[PBE] HfSiO4 (I-4m2, No. 119): density = 6.509 g/cm³, mean distance to the nearest neighbour = 1.843 Å, lattice constant a = 3.747 Å, lattice constant c = 9.831 Å, mean distance from the Si site to its 6 nearest neighbours = 1.849 Å [experiment: HfSiO4 (hafnon, zircon type, I41/amd): density = 7 g/cm³]
[rev-vdW-DF2] WReO6 (Pmma, No. 51): density = 7.713 g/cm³, mean distance to the nearest neighbour = 1.821 Å, lattice constant a = 3.776 Å, lattice constant b = 3.786 Å, lattice constant c = 14.04 Å, mean distance from the Re site to its 5 nearest neighbours = 1.888 Å
[PBEsol] AgHgS (Cmcm): density = 7.570 g/cm³, mean distance to the nearest neighbour = 2.450 Å, lattice constant a = 5.272 Å, lattice constant b = 8.131 Å, lattice constant c = 6.970 Å, mean distance from the Hg site to its 3 nearest neighbours = 2.748 Å
[PBE] CaMg (Pm-3m, No. 221): density = 1.713 g/cm³, mean distance to the nearest neighbour = 3.435 Å
[PBEsol] R8 Ge: density = 5.892 g/cm³, mean distance to the nearest neighbour = 2.479 Å, lattice constant a = 9.847 Å, lattice constant c = 5.850 Å, shortest distance from Ge to another atom = 2.479 Å [experiment: Ge (Fd-3m): density = 5.33 g/cm³ (300 K)]
[PBEsol] MnRuCo2Ni4 (Pmm2, No. 25): density = 9.697 g/cm³, mean distance to the nearest neighbour = 2.474 Å, lattice constant a = 3.491 Å, lattice constant b = 3.524 Å, lattice constant c = 7.080 Å, mean distance from the Ru site to its 12 nearest neighbours = 2.492 Å
[PBE] Bi2BAlO6 (P4/mmm, No. 123): density = 9.000 g/cm³, mean distance to the nearest neighbour = 1.914 Å, lattice constant a = 3.824 Å, lattice constant c = 6.962 Å, mean distance from the B site to its 6 nearest neighbours = 1.781 Å
[PBEsol] NaTiNCl (R3m, No. 160): density = 3.427 g/cm³, mean distance to the nearest neighbour = 2.308 Å, lattice constant a = 3.243 Å, lattice constant c = 19.20 Å, mean distance from the Cl site to its 15 nearest neighbours = 3.037 Å
[PBEsol] SiGe2C (R3m, No. 160): density = 5.000 g/cm³, mean distance to the nearest neighbour = 2.103 Å, lattice constant a = 3.360 Å, mean distance from the Si site to its 3 nearest neighbours = 2.002 Å
[PBEsol] TaVO4 (Pmn21): density = 7.493 g/cm³, mean distance to the nearest neighbour = 1.914 Å, lattice constant a = 3.007 Å, lattice constant b = 9.349 Å, lattice constant c = 4.666 Å, mean distance from the V site to its 6 nearest neighbours = 1.990 Å
[r2SCAN] Ga7BP8 (Pm, No. 6): density = 4.081 g/cm³, mean distance to the nearest neighbour = 2.237 Å, lattice constant a = 6.199 Å, lattice constant b = 7.533 Å, lattice constant c = 6.506 Å, β of the conventional cell = 90.02 °
[PBEsol] Ga3AsSb2 (I-4m2, No. 119): density = 5.499 g/cm³, mean distance to the nearest neighbour = 2.565 Å, lattice constant a = 4.227 Å, lattice constant c = 17.84 Å, mean distance from the Ga site to its 4 nearest neighbours = 2.585 Å
[PBE] YFe2B2 (I4/mmm, No. 139): density = 6.011 g/cm³, mean distance to the nearest neighbour = 2.190 Å, lattice constant a = 3.609 Å, lattice constant c = 9.426 Å, mean distance from the Y site to its 16 nearest neighbours = 2.964 Å [experiment: a = 3.546, c = 9.555 Å (CeAl2Ga2 type)]
[PBE] TaZrN2 (P3m1): density = 8.741 g/cm³, mean distance to the nearest neighbour = 2.041 Å, lattice constant a = 3.322 Å, lattice constant c = 5.967 Å, mean distance from the Zr site to its 4 nearest neighbours = 2.163 Å
[PBEsol] Co3Ni3GeSi2 (Pm, No. 6): density = 7.942 g/cm³, mean distance to the nearest neighbour = 2.273 Å, lattice constant a = 5.851 Å, lattice constant b = 3.348 Å, lattice constant c = 5.912 Å, β of the conventional cell = 119.6 °
[PBE] BiGaO3 (I4/mcm, No. 140): density = 9.063 g/cm³, mean distance to the nearest neighbour = 2.088 Å, lattice constant a = 5.487 Å, lattice constant c = 7.952 Å, mean distance from the Bi site to its 4 nearest neighbours = 2.463 Å
[PBEsol] LiPt2Ge (Fm-3m, No. 225): density = 14.27 g/cm³, mean distance to the nearest neighbour = 2.609 Å, lattice constant a = 6.024 Å, mean distance from the Pt site to its 8 nearest neighbours = 2.609 Å
[r²SCAN+D3(BJ)] hexagonal HgO (P3121): density = 11.09 g/cm³, mean distance to the nearest neighbour = 2.063 Å, lattice constant a = 3.585 Å, lattice constant c = 8.744 Å, shortest distance from Hg to another atom = 2.063 Å [experiment: density = 11.14 g/cm³ (trigonal), a = 3.577, c = 8.681 Å (trigonal)]
[PBEsol] CoPdSi (P-62m, No. 189), alternating spin-up and spin-down (0001) planes: density = 8.768 g/cm³, mean distance to the nearest neighbour = 2.324 Å
[PBEsol] Li2NbO2 (C2/m): density = 5.219 g/cm³, mean distance to the nearest neighbour = 1.908 Å, lattice constant a = 5.101 Å, lattice constant b = 2.945 Å, lattice constant c = 5.878 Å, β of the conventional cell = 90.07 °
[PBEsol] BiRuTi2O6 (R3, No. 146): density = 7.374 g/cm³, mean distance to the nearest neighbour = 2.013 Å, lattice constant a = 5.452 Å, lattice constant c = 13.17 Å, mean distance from the Ti site to its first shell of neighbours = 1.989 Å
[PBE+D3(BJ)] VSn3S7Se (P3m1, No. 156): density = 4.536 g/cm³, mean distance to the nearest neighbour = 2.535 Å, lattice constant a = 3.590 Å, lattice constant c = 23.30 Å, mean distance from the V site to its 6 nearest neighbours = 2.486 Å
[PBE] NbAl (P-6m2, No. 187): density = 5.740 g/cm³, mean distance to the nearest neighbour = 2.873 Å, lattice constant a = 2.939 Å, lattice constant c = 4.637 Å, mean distance from the Nb site to its 12 nearest neighbours = 2.906 Å
[PBEsol] TiMoN (P3m1, No. 156): density = 7.302 g/cm³, mean distance to the nearest neighbour = 2.066 Å, lattice constant a = 2.994 Å, lattice constant c = 4.625 Å, mean distance from the Ti site to its 3 nearest neighbours = 2.051 Å
[PBE] fluorite-type SnO2 (Fm-3m): density = 7.336 g/cm³, mean distance to the nearest neighbour = 2.229 Å, lattice constant a = 5.148 Å, mean distance from the Sn site to its 8 nearest neighbours = 2.229 Å [experiment: SnO2 (rutile, P42/mnm): density = 6.85 g/cm³]
[rev-vdW-DF2] ScB3N4 (Pmm2, No. 25): density = 2.607 g/cm³, mean distance to the nearest neighbour = 1.523 Å, lattice constant a = 2.662 Å, lattice constant b = 6.244 Å, lattice constant c = 5.111 Å, mean distance from the Sc site to its 3 nearest neighbours = 1.850 Å
[PBEsol] ZrN (P-6m2, No. 187): density = 7.228 g/cm³, mean distance to the nearest neighbour = 2.304 Å, lattice constant a = 3.106 Å, lattice constant c = 2.894 Å, shortest distance from Zr to another atom = 2.304 Å [experiment: ZrN (cubic, Fm-3m): density = 7.32 g/cm³ (293 K)]
[r²SCAN+D3(BJ)] Ga8Te2Se3S3 (Cm, No. 8): density = 4.774 g/cm³, mean distance to the nearest neighbour = 2.428 Å, lattice constant a = 16.28 Å, lattice constant b = 3.780 Å, lattice constant c = 13.03 Å, β of the conventional cell = 96.24 °
[PBE] CdAs (Fm-3m, No. 225): density = 6.900 g/cm³, mean distance to the nearest neighbour = 2.825 Å, lattice constant a = 5.650 Å, shortest distance from Cd to another atom = 2.825 Å [experiment: CdAs (orthorhombic, Pbca): density = 6.63 g/cm³]
[PBEsol] Ag3Sb (Pmmn): density = 9.934 g/cm³, mean distance to the nearest neighbour = 2.916 Å, lattice constant a = 4.796 Å, lattice constant b = 5.913 Å, lattice constant c = 5.250 Å, mean distance from the Ag site to its 12 nearest neighbours = 2.972 Å [experiment: a = 4.85, b = 5.99, c = 5.24 Å (diffraction, on the paper's own axes); Ag3Sb (dyscrasite): density = 9.74 g/cm³ (given as specific gravity)]
[PBEsol] B20 MnSi (P213), -1.6% biaxial strain in the (001) plane: density = 6.257 g/cm³, mean distance to the nearest neighbour = 2.253 Å, shortest distance from Mn to its first shell of neighbours = 2.253 Å, longest distance from Mn to its first shell of neighbours = 2.762 Å, strain normal to the (001) plane = 1.001 % [experiment: unstrained MnSi (P213): density = 5.9 g/cm³ (given as specific gravity)]
[r2SCAN] In4PO4I (C2/m, No. 12): density = 5.981 g/cm³, mean distance to the nearest neighbour = 2.260 Å, lattice constant a = 12.94 Å, lattice constant b = 3.707 Å, lattice constant c = 8.255 Å, β of the conventional cell = 107.3 °